First-principles data

AgNdO2 in I4_1/amd, no. 141 was studied in r²SCAN, where its ΔHf equals -2.27 eV atom⁻¹.
AlBNAs in R3m was studied in revPBE+D3(BJ), where its directional harmonic mean hole mass ⟨1/mh*⟩⁻¹ equals 0.310 mₑ.
In experiments on Li3PO4 (Pmn21), the formation enthalpy is -2096 kJ/mol (powder, 298.15 K, evaluated thermochemical data). Li3PO4 in I4/mmm, no. 139 was studied in PBEsol, where its ΔHf equals -2.02 eV atom⁻¹.
CuAlGaSe4 in I-4, no. 82 was studied in PET-MAD-S 1.6 (machine-learned potential), where its frequency of the lowest Γ-point optical mode (negative values denote imaginary frequencies) equals 79.46 cm⁻¹.
Within r²SCAN, ordered Sc0.25Ga0.25Al0.5N in P4/mmm, no. 123 (remark: without LO-TO splitting) is found to have a highest-frequency Γ mode without LO–TO splitting of 794 cm⁻¹.
ordered Sn0.5Ge0.5Se0.25S0.5Te0.25 in Pm, no. 6 (uniaxial strain ε = -1.6% along [001]) was studied in rev-vdW-DF2 (remark: doubtful: the k-points may have missed a band edge, or a crossing of bands), where its computed direct band gap equals 0.580 eV.
Ta3NbAl4 in I4/mmm (on the lattice of Ta3NbRu4) was studied in PBE, where its electronic DOS in a window of about ±0.2 eV centered on the Fermi energy equals 0.701 states/eV per atom.
PbSi5C3Ge3 in Pm, no. 6 was studied in PBEsol, where its ΔHf equals 0.22 eV atom⁻¹.
Within PBEsol, Mg3Cu5 in C222 (-1% uniaxial strain along [001]) is found to have a lattice constant a of 5.263 angstrom, a lattice constant b of 7.978 angstrom, a lattice constant c of 5.271 angstrom, a crystallographic density Dx of 5.862 g/cm³, an average nearest-neighbor distance of 2.599 angstrom and a minimum distance from Mg to its nearest neighbors of 2.567 angstrom.
Within PBEsol, Ca2TiSnO6 in P4mm, no. 99 (remark: doubtful) is found to have a directional harmonic mean hole mass ⟨1/mh*⟩⁻¹ of 1.561 mₑ.
Within HSEsol, WSnTe4 in P-6m2, no. 187 is found to have a computed band-gap energy of 0.00 eV.
Within PBEsol, MgPb3 in Pm-3m, no. 221 is found to have a bulk modulus B of 46 GPa.
CrCoCl3Br3 in R3, no. 146 was studied in rev-vdW-DF2, where its net magnetization equals 0.38 μB/atom.
Within PBEsol, Be in P6_3/mmc, no. 194 (-0.8% biaxial strain parallel to (0001)) (remark: without LO-TO splitting) is found to have a highest-frequency Γ mode without LO–TO splitting of 705 cm⁻¹.
Within PET-MAD-S 1.6 (machine-learned potential), ordered Cu2Cd0.5Zn0.5SnS4 in P-42m, no. 111 (+0.5% biaxial strain parallel to (001)) is found to have an atomic volume of 20.6 Å³/atom.
Within PBEsol, CrHf4NbN6 in P-3m1 is found to have a net magnetization of 0.15 μB/atom.